DFT results

1. Ti2TaVN6 (R3): r2SCAN meta-GGA crystallographic density Dx 6.48 g/cm³, ΔE vs. competing phases 224 meV per atom, cohesive energy per atom 6.26 eV/atom
2. MgMn2Te3 (P4/nmm, #129): r2SCAN+rVV10 average sound velocity vm 1.98 km/s, longitudinal sound velocity along the fastest direction 3.47 km/s, slowest speed of sound in any crystal direction 1.66 km/s, acoustic impedance Z (polycrystal) 15.6 MRayl, Cahill's glass limit of the phonon thermal conductivity at 300 K 0.39 W/(m K)
3. (10-12)-oriented Pt7Al3O6 surface (P-3m1, #164): r2SCAN meta-GGA vacuum work function 5.2 eV
4. In(NO3)3 (R-3c, #167): HSE06 hybrid DFT E_form -0.5 eV/atom; vs measured: In(NO3)3 (phase not stated): formation enthalpy = -632 kJ/mol (298.15 K)
5. Zr2Nb6Fe11 (P-6m2, #187): r2SCAN meta-GGA maximum local magnetic moment 2.63 μ_B, saturation magnetisation μ_0M_s 0.92 T, absolute spin polarisation at the Fermi level 15 %, min(E_non-FM) − EFM 4 meV per magnetic atom
6. Sc2InN3 (P63/mcm): r2SCAN meta-GGA crystallographic density Dx 5.65 g/cm³, ΔE vs. competing phases 332 meV per atom, cohesive energy per atom 5.29 eV/atom
7. Cu2Se3 (P-1, #2): r2SCAN+rVV10 E_form -0.1 eV/atom
8. CoPd5Pb2Bi2Se4 (P1, #1): r2SCAN meta-GGA E_form -0.4 eV/atom
9. TiVMoSe5 (Pmn21): r2SCAN+rVV10 average volume per atom 20 Å^3/atom
10. Hf2Fe2BeSiH2 (C2/m, #12): GGA-PBEsol (remark: the magnetic order is undecided) magnetic moment per atom 0.2 μ_B/atom
11. NiGaO3 (P-1, #2): r2SCAN+U average volume per atom 10 Å^3/atom
12. CoIr2Te4 (Fd-3m, #227): r2SCAN meta-GGA (remark: the magnetic order is undecided) maximum local magnetic moment 2.02 μ_B, saturation magnetisation μ_0M_s 0.00 T
13. AgTaSb2Te6 (P-3m1, #164): r2SCAN+rVV10 (remark: the magnetic order is undecided) maximum local magnetic moment 0.69 μ_B, saturation magnetisation μ_0M_s 0.04 T, absolute spin polarisation at the Fermi level 10 %, min(E_non-FM) − EFM 0.0 meV per magnetic atom
14. Rb2TeI6 (Fm-3m): HSE06 hybrid DFT calculated Eg 1.7 eV; vs measured: Rb2TeI6 (P4/mnc): optical gap = 1.46 eV (300 K, diffuse reflectance)
15. Cd2BeTe3 (P3_1, #144): r2SCAN+rVV10 crystallographic density Dx 5.71 g/cm³, ΔE vs. competing phases 24 meV per atom, cohesive energy per atom 2.82 eV/atom
16. TiMo2Fe2Ru4Zn2Sb (I4/mmm, #139), u: 7.6, double counting: fixed, bands: pbesol, kelvin: 600: PBEsol+DMFT at 600 K with U = 7.6 eV and a fixed double counting share of the density of states projected onto magnetic ions at the poorer gap edge in dynamical mean-field theory (0 if there is no gap or a wide band sets it) 0.00 %
17. Ti2MoMn (Fm-3m, #225): GGA-PBEsol maximum local magnetic moment 1.35 μ_B, saturation magnetisation μ_0M_s 0.00 T, absolute spin polarisation at the Fermi level 0.00 %, min(E_non-FM) − EFM -18 meV per magnetic atom
18. Cu4Bi2O (Amm2, #38): r2SCAN+rVV10 magnetic moment per atom 0.0 μ_B/atom
19. LiSr6Cu2O9 (Immm, #71): r2SCAN+U average volume per atom 14 Å^3/atom
20. Mn2As (P4/nmm, #129), double counting: fixed, bands: pbesol, kelvin: 600: PBEsol+DMFT at 600 K with a fixed double counting share of the density of states projected onto magnetic ions at the poorer gap edge in dynamical mean-field theory (0 if there is no gap or a wide band sets it) 0.00 %
21. LaIr2O6 (P-31m, #162): r2SCAN meta-GGA E_form -1.7 eV/atom
22. LiBe4P3 (I4mm): r2SCAN meta-GGA crystallographic density Dx 1.97 g/cm³, ΔE vs. competing phases 46 meV per atom, cohesive energy per atom 3.78 eV/atom
23. LiLa2FeO6 (R-3, #148): r2SCAN+U calculated Eg 1.7 eV
24. W11O4N16 (Cm, #8): HSE06 hybrid DFT magnetic moment per atom 0.0 μ_B/atom